## triclinic C$_{3}$H$_{5}$NS$_{2}$ (space group P$\bar{1}$, No. 2)
r2SCAN+rVV10 results
effective mass of electrons: 3.10 m₀

## orthorhombic ordered Hf$_{1.5}$Zr$_{1.5}$Sn (space group Pmmm, No. 47)
r2SCAN meta-GGA results
optical reflectivity R at 450 nm: 51 %
optical reflectivity R at 550 nm: 47 %
optical reflectivity R at 633 nm: 55 %
optical reflectivity R at 650 nm: 60 %

## tetragonal YNiRhGe$_{2}$ (space group I$\bar{4}$m2, No. 119)
r2SCAN meta-GGA results
electric field gradient V$_{zz}$ at Rh: -3.12 ×10²¹ V/m²
electric field gradient asymmetry η at the rhodium nucleus: 0.00
electric field gradient V$_{zz}$ at Ge: 5.73 ×10²¹ V/m²
electric field gradient asymmetry η at the germanium nucleus: 0.61
abs(C$_{Q}$) for Ge: 27.2 MHz
highest Ge NQR frequency: 4.39 MHz

## tetragonal CaPt$_{4}$In$_{6}$ (space group I$\bar{4}$2m, No. 121)
r2SCAN meta-GGA results
shortest Pt–In bond length: 2.64 angstrom
shortest Ca–Pt bond length: 3.26 angstrom

## monoclinic CsHgBr$_{3}$ (space group C2/c, No. 15)
r2SCAN+rVV10 results
theoretical bandgap: 1.49 eV
observed: CsHgBr3 (trigonal noncentrosymmetric, P32): band gap 3.0 eV (powder, UV-vis diffuse reflectance)

## tetragonal Sc$_{2}$CoSn$_{2}$ (space group I4$_{1}$/amd, No. 141)
r2SCAN meta-GGA results
enthalpy of formation: -0.49 eV per atom

## CoMn2Fe3(PO4)6 (space group P1)
r2SCAN+U results
fully spin-polarised energy range at the top of the valence band: 0.01 eV
onset of opposite-spin states above the bottom of the conduction band: 0.04 eV

## orthorhombic Ru$_{5}$PdGa$_{6}$ (space group Immm, No. 71)
r2SCAN meta-GGA results
average volume per atom: 13.6 Å^3/atom

## Y2Pd4GaAl3 (space group P-4m2)
r2SCAN meta-GGA results
⟨q$_{Bader}$⟩(Y): 1.78 e
⟨q$_{Bader}$⟩(Pd): -2.05 e
⟨q$_{Bader}$⟩(Ga): 0.06 e
⟨q$_{Bader}$⟩(Al): 1.52 e

## hexagonal Cu$_{6}$WSiS$_{8}$ (space group P6$_{3}$mc, No. 186)
r2SCAN shifted to the HSE06 gap results
theoretical absorption edge offset above E$_{g}$: 0.06 eV
direct absorption onset at α = 10 μm⁻¹: 2.69 eV
absorption coefficient at 589 nm from direct transitions: 0.00 per μm
theoretical maximum power conversion efficiency of a 0.5 μm thick solar cell from direct absorption: 16.1 %

## TiS2 (space group P63mc)
r2SCAN+rVV10 results
electric field gradient V$_{zz}$ at Ti: -1.72 ×10²¹ V/m²
electric field gradient asymmetry η at the titanium nucleus: 0.00
abs(C$_{Q}$) for Ti: 10.3 MHz
highest Ti NQR frequency: 2.20 MHz

## orthorhombic Ba$_{3}$Zn$_{2}$Sn$_{3}$ (space group Cmcm, No. 63)
r2SCAN meta-GGA results
σ$_{abs}$/V for a small spherical nanoparticle in water at λ = 400–700 nm: 17 μm²/μm³
σ$_{abs}$/V for a small spherical nanoparticle in water at λ = 700–1350 nm: 5.5 μm²/μm³

## rhombohedral AcNb$_{6}$Cl$_{18}$ (space group R$\bar{3}$, No. 148)
r2SCAN+rVV10 results
on-site magnetic moment m_Nb: 0.07 Bohr magnetons

## triclinic PdAu$_{2}$F$_{6}$ (space group P$\bar{1}$, No. 2)
r2SCAN+rVV10 results
conduction-band mass along the layers: 1.2 m₀
density-of-states mass of conduction electrons: 4.2 m₀
effective density of states at the conduction band edge at 300 K: 2.2e+20 cm⁻³
energy separation between the two lowest conduction bands: 1.28 eV
hole effective mass m$_{h}$*: 7.4 m₀
m$_{h}$* (∥ layers): 7.2 m₀

## monoclinic CaFe$_{2}$F$_{10}$ (space group Pc, No. 7)
r2SCAN+U results
⟨q$_{Bader}$⟩(Ca): 1.73 e
⟨q$_{Bader}$⟩(Fe): 2.25 e
⟨q$_{Bader}$⟩(F): -0.62 e

## CsTl2CdF5 (space group Immm)
r2SCAN meta-GGA results
c-axis hole mass m$_{h}$,c: 0.87 m₀
hole eff. mass (b direction): 1.4 m₀
hole effective mass along a: 3.9 m₀

## monoclinic Sc$_{4}$Ta$_{2}$Ge$_{3}$C$_{3}$ (space group C2/c, No. 15)
r2SCAN meta-GGA results
density of states at the Fermi energy: 0.32 per eV per atom

## BaCaPdSi3 (space group No. 69)
r2SCAN meta-GGA results
elastic modulus c$_{44}$: 19.0 GPa
elastic modulus c$_{55}$: 44.2 GPa
elastic modulus c$_{66}$: 32.2 GPa

## tetragonal CaBi$_{3}$O$_{4}$Br$_{3}$ (space group I4mm, No. 107)
r2SCAN+rVV10 results
shortest Bi–O bond length: 2.19 angstrom
shortest Ca–O bond length: 2.35 angstrom
shortest Bi–Br bond length: 3.10 angstrom
shortest Ca–Br bond length: 3.16 angstrom

## rhombohedral LaGaF (space group R$\bar{3}$m, No. 166)
HSE06 hybrid DFT results
theoretical E$_{g}$ (direct): 1.28 eV
theoretical E$_{gap}$ with SO coupling: 0.51 eV

## monoclinic Li$_{5}$BrO$_{6}$ (space group C2/m, No. 12)
r2SCAN meta-GGA results
effective mass of electrons: 0.94 m₀

## C15H17N5S2 (space group P-1)
HSE06 hybrid DFT results
theoretical E$_{g}$ (direct): 2.96 eV
theoretical E$_{gap}$ with SO coupling: 2.93 eV

## tetragonal ScTi$_{3}$Co$_{4}$ (space group P4/mmm, No. 123)
r2SCAN meta-GGA results
Im ε$_{inter}$ at ħω = 3 eV: 25
Im ε$_{inter}$ at ħω = 5 eV: 9.6

## orthorhombic Pt$_{6}$Cu$_{5}$Sn (space group Immm, No. 71)
r2SCAN meta-GGA results
⟨q$_{Bader}$⟩(Pt): -0.51 e
⟨q$_{Bader}$⟩(Cu): 0.38 e
⟨q$_{Bader}$⟩(Sn): 1.15 e